DFT results

We ran rVV10 on a two-dimensional crystal of rhombohedral ErHCl in R3̄m (1L) and found that its cleaving energy is 0.27 J/m^2.
When a two-dimensional crystal of monoclinic TaMoSe₄ in Pm (thickness of 3 layers) is calculated with HSE12s, the calculated Eg is 0.00 eV.
We ran r2SCAN meta-GGA on monoclinic Ti₂Nb₂C₃ in C2/m and found that its a-axis length is 10.19 Å, its unit-cell parameter b is 3.117 Å, its c-axis lattice parameter is 5.384 Å, its crystallographic density Dx is 6.256 g cm⁻³, its average nearest-neighbour interatomic distance is 2.129 Å and its angle β between the conventional lattice vectors a and c is 99.55 degrees.
We ran r2SCAN meta-GGA on the monoclinic Ta₂NbW₂Mo₄(100) surface in C2/m (6.4 Å thick film) and found that its average DOS within approximately ±0.2 eV of the Fermi level is 0.889 states/eV per atom.
When a tin-on-arsenic substitution (site 2 of 2) in tetragonal ordered InAs₀.₇₅Sb₀.₂₅ in I4̄2m (sublattice concentration 1/12) is calculated with r2SCAN meta-GGA, the a-axis length is 6.228 Å, the c-axis lattice parameter is 12.59 Å, the ⟨dNN⟩ (dopant site, 4-fold coordination) is 2.791 Å and the ΔV_atom/V_atom is 1.356 %.
When the tetragonal Mg₂Sc₂Pd(110) surface in I4/mmm (6.9 Å thick film) is calculated with optB88-vdW, the work function is 2.88 eV.
We ran DFT-LDA on trigonal Cs₂LiIrBr₆ in P3̄m1 (remark: doubtful: it includes the strain energy of another functional's geometry) and found that its formation energy from the elements is -1.45 eV atom⁻¹.
We ran r2SCAN meta-GGA on tetragonal MgPt₂Al in P4/mmm and found that its formation energy from the elements is -1.03 eV atom⁻¹.
When the orthorhombic ScTa₂Ru(010) surface in Immm (4.5 Å thick film) is calculated with HISS, the work function is 4.23 eV.
We ran MS1 on F substituting for O (site 4 of 5) in BaSrTa2O7 in Immm (1 in 28) (remark: doubtful: it includes the strain energy of another functional's geometry) and found that its ΔE_sub is 0.62 eV.
We ran rev-vdW-DF2 on the monoclinic Sr₂Ag(110) surface in C2/m (12.0 Å thick film) (remark: doubtful: it includes the strain energy of another functional's geometry) and found that its surface energy per unit area is 0.61 J/m^2.
As measured, In2Te5 (C2/c) has a volume of 35.19 Å³/atom (diffraction). When In2Te5 in C2/m is calculated with HSE06+D3, the cell volume per atom is 35.4 Å3/atom.
When the hexagonal GaAl₂C(101̄0) surface in P6₃/mmc (13.2 Å thick film) is calculated with r2SCAN meta-GGA, the average DOS within approximately ±0.2 eV of the Fermi level is 0.159 states/eV per atom.
We ran r2SCAN meta-GGA on a nickel-on-palladium substitution in monoclinic Pd₂Cu₂Sn in C2/m (sublattice concentration 1/12) and found that its ΔE_sub is 0.68 eV.
When triclinic Sr₂ZrTaO₆ in P1̄ is calculated with DFT-LDA, the average DOS within approximately ±0.4 eV of the Fermi level is 0.221 states/eV per atom.
We ran GGA-PBEsol on Na substituting for La in LaNiO3 in R-3c (1 in 8) and found that its a-axis length is 5.380 Å, its c-axis lattice parameter is 12.93 Å, its ⟨dNN⟩ (dopant site, 9-fold coordination) is 2.667 Å and its ΔV_atom/V_atom is -1.186 %.